Computed values

## Rb₂AuCuSe₂ [C2/m, no. 12]
TASK results
remark: doubtful
directionally averaged hole effective mass (harmonic mean): 0.524 mₑ

## HfZr₂C₃ [P3m1, no. 156], -1.6% biaxial strain in the (0001) plane
AM05 results
calculated bandgap: 0.4 eV

## W₆PtAg [Pm3̄, no. 200]
HSE12s+SOC results
density of states within about 0.2 eV of the Fermi energy: 0.765 states/eV per atom

## CoNiCuSn₂ [P3m1, no. 156]
GGA-PBEsol results
density of states within about 0.2 eV of the Fermi energy: 0.568 states/eV per atom

## FeNi₃Al₄ [P4/mmm, no. 123], +2.4% biaxial strain in the (100) plane
r2SCAN meta-GGA results
minimum optical phonon frequency ω_min at the Γ point (imaginary modes negative): 120.6 1/cm

## wurtzite GaP [P63mc], -1.5% biaxial strain in the (11-20) plane
PET-MAD-S 1.6 (machine-learned potential) results
volume: 20 A^3/atom
lab value: unstrained GaP (F-43m): volume 20.24 Å³/atom (diffraction)

## Au₂AgCuIn₂ [P4̄m2, no. 115]
r2SCAN meta-GGA results
volume: 21 A^3/atom

## ScMoSnN [P6₃mc, no. 186]
r2SCAN meta-GGA results
density of states within about 0.2 eV of the Fermi energy: 0.312 states/eV per atom

## KSmSe₂ [R3̄m, no. 166], at 1.5 GPa
GGA-PBEsol results
lattice parameter a: 4.217 angstrom
c lattice constant: 22.11 angstrom
density: 5.084 g/cm³
mean nearest-neighbour distance: 2.974 angstrom
distance from samarium to the closest atom in its first coordination shell: 2.887 angstrom
first-shell Sm bond distance (max.): 2.887 angstrom

## BaSrZnAs₂ [Cmc2₁, no. 36]
GGA-PBEsol results
directionally averaged hole effective mass (harmonic mean): 0.232 mₑ
arithmetic mean of the Voigt and Reuss shear moduli: 26.12 GPa
isotropic Young's modulus in the Voigt–Reuss–Hill (VRH) scheme: 65.44 GPa
Poisson's ratio νH in the Hill approximation: 0.253
vL (polycrystal): 3.875 km s⁻¹

## AlPdNiIn [F4̄3m, no. 216]
HSE06 hybrid DFT results
remark: without LO-TO splitting
highest Γ-point phonon frequency: 227 1/cm

## Ta3Mo [P4/nmm]
HSE12+SOC results
volume: 17 A^3/atom

## SrPb5Te6 [C2/m], +4.5% biaxial strain in the (010) plane
GGA-PBEsol results
volume: 36 A^3/atom

## TiZrSnS₆ [Cm, no. 8]
r²SCAN+D3(BJ) results
density: 3.794 g/cm³
mean nearest-neighbour distance: 2.472 angstrom
lattice parameter a: 13.19 angstrom
lattice parameter b: 3.582 angstrom
c lattice constant: 8.652 angstrom
angle between the a and c axes of the conventional cell: 105.4 degrees

## Cs2AsNO6 [Pmm2]
HSE06 hybrid DFT results
calculated bandgap: 4.6 eV

## Mg₂SnSiP₄ [I4̄, no. 82]
PET-OMat-S (machine-learned potential) results
elastic stiffness c44: 44.67 GPa
Poisson's ratio νH in the Hill approximation: 0.284
vL (polycrystal): 6.094 km s⁻¹
S-wave velocity of the polycrystalline material: 3.348 km s⁻¹
θD from elastic constants: 388.9 K

## HfPdAgSi₂ [I4̄m2, no. 119]
optB88-vdW results
heat of formation: -0.3 eV atom⁻¹

## SnZrCl₆ [R3̄, no. 148]
GGA-PBEsol results
calculated bandgap: 2.1 eV

## SiGe [Iba2, no. 45]
BEEF-vdW results
density of states within about 0.4 eV of the Fermi energy: 0.169 states/eV per atom
highest zone-center phonon frequency of the computed cell: 403.4 1/cm

## Ba₂CaWO₆ [C2/m, no. 12], +2% uniaxial strain along [001]
DFT-LDA results
volume: 14 A^3/atom
lab value: unstrained Ba2CaWO6 (I4/m): volume 14.81 Å³/atom (diffraction)

## TiPt₂S₂Se₄ [Cm, no. 8], on the lattice of ZrPt2S2Se4
rVV10 results
minimum optical phonon frequency ω_min at the Γ point (imaginary modes negative): -28.11 1/cm

## RbKNaRhH₆ [P3m1, no. 156]
GGA-PBEsol results
volume: 17 A^3/atom

## HgZnSe2 [Pna21]
MACE-MPA-0 (machine-learned potential) results
arithmetic mean of the Voigt and Reuss shear moduli: 17.63 GPa
isotropic Young's modulus in the Voigt–Reuss–Hill (VRH) scheme: 47.08 GPa
highest zone-center phonon frequency of the computed cell: 194.9 1/cm
Poisson's ratio νH in the Hill approximation: 0.335
vL (polycrystal): 3.306 km s⁻¹
S-wave velocity of the polycrystalline material: 1.646 km s⁻¹

## RbTlCuAuI₄ [C2, no. 5], +1% uniaxial strain along [100], other dimensions held
HSE06 hybrid DFT results
calculated bandgap: 3.7 eV

## BaSr₃Bi₂In₂S₁₀ [Cm, no. 8]
HSE06 hybrid DFT results
remark: doubtful: it includes the strain energy of another functional's geometry
E_mix (ref. Ba₂BiInS₅ and Sr₂BiInS₅, both Cmc21): 1.018 meV atom⁻¹

## LaAlS₂ [P2₁/m, no. 11]
r2SCAN meta-GGA results
mean S NN distance: 2.434 angstrom

## FeMnNi [I4mm, no. 107], on the lattice of FePdNi
r2SCAN meta-GGA results
calculated bandgap: 0.0 eV

## In4GaP2As3 [R3m]
PET-OMat-S (machine-learned potential) results
remark: without LO-TO splitting
highest Γ-point phonon frequency: 309 1/cm

## ZrW₂Mo₂C₅ [P3m1, no. 156]
DFT-LDA results
density of states within about 0.2 eV of the Fermi energy: 0.389 states/eV per atom

## NbNi5 [P-62m]
HSE06 hybrid DFT results
bulk modulus B0: 224 GPa

## TaZrVN₃ [P3, no. 143]
SCAN+rVV10 results
density of states within about 0.4 eV of the Fermi energy: 0.319 states/eV per atom

## PdCu₂Sn₂ [P6̄m2, no. 187]
GGA-PBEsol results
remark: without LO-TO splitting
highest Γ-point phonon frequency: 231 1/cm